Computed values

| Formula | Symmetry | Case | Theory | Remark | Theoretical electronic band gap [eV] | observed |
|---|---|---|---|---|---|---|
| monoclinic Br<sub>6</sub>F<sub>3</sub>Lu<sub>2</sub>Y | C2/m, #12 | - | optB88-vdW | - | 3.35 | - |
| tetragonal As<sub>4</sub>CdGa<sub>2</sub>Ge | I-42m, #121 | fixed CdGa<sub>2</sub>SnAs<sub>4</sub> cell | r2SCAN | doubtful: the gap is so narrow that the bands may be crossed or inverted | 0.04 | - |
| monoclinic scandium tantalate (ScTaO<sub>4</sub>) | C2/m, #12 | - | PBEsol | - | 3.61 | - |
| GaAl3N4 | R-3m | - | TPSS | - | 3.36 | Al0.75Ga0.25N (alloy, wurtzite, P63mc): band gap = 5.25 eV (film, 300 K, deep-UV photoluminescence) |
| tetragonal zirconium monotelluride (ZrTe) | P4/nmm, #129 | biaxially strained by -2.4% in the (001) plane | HISS | - | 0.00 | - |
| tetragonal RhTi<sub>2</sub> | I4/mmm, #139 | -3% axial strain in the [001] direction | rev-vdW-DF2 | - | 0.00 | unstrained RhTi2 (phase not stated): band gap = 0 eV (a metal, no gap) |
| GaNbO4 | I-4 | +1% uniaxial strain along [110] | PBEsol | - | 5.11 | - |
| monoclinic Al<sub>2</sub>Li<sub>2</sub>Se<sub>3</sub>Te | C2, #5 | - | HSE06 | - | 3.53 | - |
| orthorhombic O<sub>3</sub>Sr | Aea2, #41 | under an applied pressure of 5 GPa | HSE06 | - | 4.57 | - |
| scheelite-type LuVO4 | I41/a | -1.2% biaxial strain in the (110) plane | TPSSh | - | 3.50 | unstrained LuVO4 (I41/amd): band gap = 3.8 eV (single crystal) |
| SiSn | P-6m2 | +2% biaxial strain in the (0001) plane, other dimensions held | HSE06 | - | 0.43 | - |
| tetragonal GeSiSrZn<sub>2</sub> | I4mm, #107 | - | HISS | - | 0.00 | - |
| tetragonal P<sub>4</sub>SiSnZn<sub>2</sub> | I-4, #82 | - | HSE06 | - | 2.03 | - |
| Ba2Bi2O2S3 | C2/m | -0.75% biaxial strain in the (100) plane | r2SCAN0 | - | 3.12 | - |
| orthorhombic Fe<sub>3</sub>Ge<sub>2</sub>MnNi<sub>2</sub> | Fmmm, #69 | - | PBEsol | - | 0.00 | - |
| NbP2 | C2/m | - | r2SCAN+rVV10 | - | 0.00 | - |